Computed values

formula & symmetry & theory & result & lab value \\
\hline
In2SiS3 & #2 & HSE & computed direct band gap 2.08 eV; computed Eg (with SOC) 1.78 eV & - \\
CsCaVS4 & #11 & HSE & computed direct band gap 2.48 eV; computed Eg (with SOC) 2.37 eV & - \\
Sr2CaNpO6 & #14 & HSE & computed direct band gap 4.36 eV & - \\
Cs2LuF5 & #12 & HSE & computed direct band gap 8.65 eV; computed Eg (with SOC) 8.53 eV; computed smallest direct gap including spin–orbit coupling (SOC) 8.53 eV & - \\
SnAs2O7 & #14 & HSE & computed direct band gap 4.79 eV; computed Eg (with SOC) 4.79 eV; computed smallest direct gap including spin–orbit coupling (SOC) 4.79 eV & - \\
(NH4)3Al2(PO4)3 & C2/c & HSE & computed direct band gap 6.84 eV; computed Eg (with SOC) 6.84 eV & - \\
In2TiCl5 & #8 & r2SCAN+U+rVV10 & computed direct band gap 1.81 eV & - \\
Pb(IO3)2 (lead(II) iodate) & #14 & HSE & computed direct band gap 4.57 eV; computed Eg (with SOC) 4.32 eV; computed smallest direct gap including spin–orbit coupling (SOC) 4.35 eV & - \\
LaAuOS & #67 & HSE & computed direct band gap 1.73 eV; computed Eg (with SOC) 1.46 eV; computed smallest direct gap including spin–orbit coupling (SOC) 1.59 eV & - \\
Th4NpS10 & #87 & HSE & computed direct band gap 2.43 eV & - \\
Ba8V7O22 & #12 & HSE & computed direct band gap 2.18 eV & - \\
KAgBeF5 & #15 & HSE & computed direct band gap 3.04 eV & - \\
Rb2IrBr2Cl4 & #139 & HSE & computed direct band gap 1.22 eV & - \\
K2NaGaSb2 & #72 & HSE & computed direct band gap 1.18 eV; computed Eg (with SOC) 0.93 eV; computed smallest direct gap including spin–orbit coupling (SOC) 1.02 eV & - \\
CsIn2TiBr6 & #8 & HSE & computed direct band gap 1.19 eV & - \\
BaNiF6 (barium hexafluoronickelate(IV)) & #166 & HSE & computed direct band gap 4.36 eV; computed Eg (with SOC) 4.31 eV & - \\
Pu2NBr3 & C2/m & HSE & computed direct band gap 1.77 eV & - \\
CsCuMnBr6 & #1 & HSE & computed direct band gap 1.36 eV & - \\
BaAgP3O9 & #19 & HSE & computed direct band gap 5.16 eV; computed Eg (with SOC) 5.08 eV & - \\
vacancy-ordered double perovskite Cs2PtBr6 & Fm-3m & HSE & computed direct band gap 2.28 eV; computed Eg (with SOC) 2.20 eV; computed smallest direct gap including spin–orbit coupling (SOC) 2.31 eV & optical gap = 1.88 eV (powder) \\
Li5NI2 & #71 & HSE & computed direct band gap 3.59 eV; computed Eg (with SOC) 3.48 eV; computed smallest direct gap including spin–orbit coupling (SOC) 3.58 eV & - \\
AgZnCl3 & #15 & HSE & computed direct band gap 3.81 eV; computed Eg (with SOC) 3.74 eV & - \\
Tl2LaPuS4 & #10 & HSE & computed direct band gap 2.57 eV & - \\
Ba3Nb2S9 & #14 & HSE & computed direct band gap 2.27 eV; computed Eg (with SOC) 2.27 eV & - \\